We ran MACE-MPA-0+D3(BJ) (machine-learned potential) on Mg5OSe4 (space group I-4m2) and found that its mean atomic volume is 21.8 Å³ per atom.

We ran HSE06 on Li4Mg2Cd2BiSb3 (space group Fmm2) (remark: doubtful: it includes the strain energy of another functional's geometry) and found that its mixing enthalpy with respect to P-4m2 Li2MgCdBi2 and P-4m2 Li2MgCdSb2 is 0.890 meV per atom.

When SrMgZnAl2 (space group Imm2) is calculated with TPSS, the density of states within about 0.2 eV of the Fermi energy is 0.393 states/eV per atom.

We ran PBEsol on SrNiSO6 (space group P312) and found that its ΔH_f is -1.56 eV per atom.

We ran TASK on B2NP (space group P-4m2) (at 4 GPa) and found that its calculated minimum direct energy gap is 0.709 eV.

We ran LDA on Sr3MgO4 (space group Cmmm) and found that its one-third of the trace of the high-frequency dielectric tensor is 3.910 and its zero-frequency electronic refractive index (directional average) is 1.978.

When Y2Mn2FeCoGe4 (space group C222) is calculated with PBEsol+SOC (remark: doubtful: the result may owe much to the strain of another method's geometry), the highest spin magnetic moment among all atomic sites is 2.774 Bohr magnetons.

We ran r2SCAN on Mg2SrS3 (space group P-3m1) and found that its stiffness matrix element C13 is 39.48 GPa, its stiffness matrix element C33 is 134.4 GPa, its stiffness matrix element C44 is 45.95 GPa, its VRH Poisson's ratio is 0.244, its polycrystalline longitudinal sound velocity is 6.327 km/s and its transverse sound velocity v_t of the polycrystalline aggregate is 3.680 km/s.

When Cu3Au-type ZnPt3 is calculated with HSE06, the lowest optical-branch frequency at the BZ center (negative for an imaginary mode) is 111.7 cm⁻¹.

When α-tungsten diphosphide (-3% axial strain in the [100] direction) is calculated with r2SCAN (remark: without LO-TO splitting), the highest phonon wavenumber at q = 0 (without LO–TO splitting) is 518 cm⁻¹. In the lab, unstrained WP2 (C2/m) shows a highest zone-centre phonon of 508 cm⁻¹ (single crystal, Raman scattering).

We ran GW (G₀W₀@r2SCAN) on Ca4N2ClI (space group P-6m2) and found that its calculated minimum direct energy gap is 3.851 eV.

When MnRu2Sb (space group Fm-3m) is calculated with OFR2, the density of states within about 0.2 eV of the Fermi energy is 0.648 states/eV per atom, the ⟨v_F⟩ is 2.866 10⁵ m/s, the spin polarization near the Fermi level is 93.82 % and the highest spin magnetic moment among all atomic sites is 3.547 Bohr magnetons. As measured, it has an ordered moment of 4.4 μB (for Mn, neutron diffraction).

We ran PBEsol on Ce3Ni2O6 (space group I4/mmm) and found that its ΔH_f is -2.61 eV per atom.

We ran HSE06 on BaAlSiN3 (space group P21) and found that its lowest optical-branch frequency at the BZ center (negative for an imaginary mode) is 111.8 cm⁻¹.

When BaAl2Se4 (space group I4/m) (in the BaFe2Se4 lattice) is calculated with r2SCAN, the nearest-neighbor distance averaged over all atoms is 2.519 Å and the average distance from the Al site to its 4 nearest neighbors is 2.360 Å.

When AgBS2 (space group I-42d) ((001) plane strained biaxially by -2%) is calculated with r2SCAN, the mean atomic volume is 15.9 Å³ per atom.